Comparing methods with experiment: lattice constant a

rosiaite-type NiSb2O6: calculated: r²SCAN 5.171 Å; PBEsol 5.184 Å | experiment: 5.076 Å (powder XRD)
cubic K2SeBr6 (Fm-3m): calculated: PBE 10.67 Å | experiment: 10.38 Å (K2PtCl6 type (J1_1)); 10.36 Å (K2PtCl6 type)
Nb2SnC MAX phase (P63/mmc): calculated: PBEsol 3.231 Å; LDA 3.213 Å; PBE 3.265 Å | experiment: 3.24 Å (MAX phase); 3.241 Å (211 MAX phase); 3.247 Å (293 K, powder X-ray diffraction)
Sr2GaTaO6 (I4/m): calculated: r²SCAN 5.561 Å; PBEsol 5.549 Å; PBE 5.619 Å | experiment: 5.577 Å (X-ray powder diffraction); 5.575 Å (295 K, neutron powder diffraction)
Ba3P2O8 (R-3m): calculated: PBEsol 5.596 Å; r²SCAN 5.613 Å; HSE06 5.619 Å | experiment: 5.602 Å (300 K, diffraction); 5.601 Å (rhombohedral, hexagonal axes)
CeRh2B2C (I4/mmm): calculated: r²SCAN 3.837 Å | experiment: 3.843 Å
GdAu2Si2 (I4/mmm): calculated: PBEsol 4.229 Å | experiment: 4.244 Å (ThCr2Si2 type, X-ray powder diffraction); 4.243 Å (diffraction)
Mn3O4 (Fd-3m): calculated: PBEsol 8.203 Å | experiment: 8.64 Å (cubic spinel (β), 1543 K)
6H-CdI2 (P-3m1): calculated: PBE+D3(BJ) 4.241 Å | experiment: 4.24 Å (P-3m1 polytype with c = 20.52 A)
HfOsP (P-62m): calculated: r²SCAN 6.381 Å | experiment: 6.417 Å (powder X-ray diffraction)
Ag3SI (Pm-3m): calculated: PBE 4.991 Å | experiment: 4.89 Å (diffraction); 4.897 Å (β, single crystal, 295 K, X-ray diffraction)
SrSe (Fm-3m): calculated: LDA 6.135 Å | experiment: 6.23 Å (cF8); 6.246 Å (rock salt)
PtHg2 (P4/mmm): calculated: PBE0 4.755 Å; r²SCAN 4.787 Å; HSE06 4.759 Å | experiment: 4.68 Å; 4.687 Å (diffraction)
Heusler AuAgZn2: calculated: PBE 6.362 Å; r²SCAN 6.283 Å; PBEsol 6.241 Å | experiment: 6.294 Å (L2_1 Cu2MnAl type, slow cooled to room temperature); 6.296 Å (L2_1 Cu2MnAl type, slow cooled to room temperature); 6.296 Å (diffraction)
TmNi4B (P6/mmm): calculated: PBE 4.929 Å | experiment: 4.96 Å (298 K)
YCd3 (Fm-3m): calculated: PBEsol 7.047 Å; PBE 7.195 Å; r²SCAN 7.131 Å | experiment: 7.412 Å (diffraction)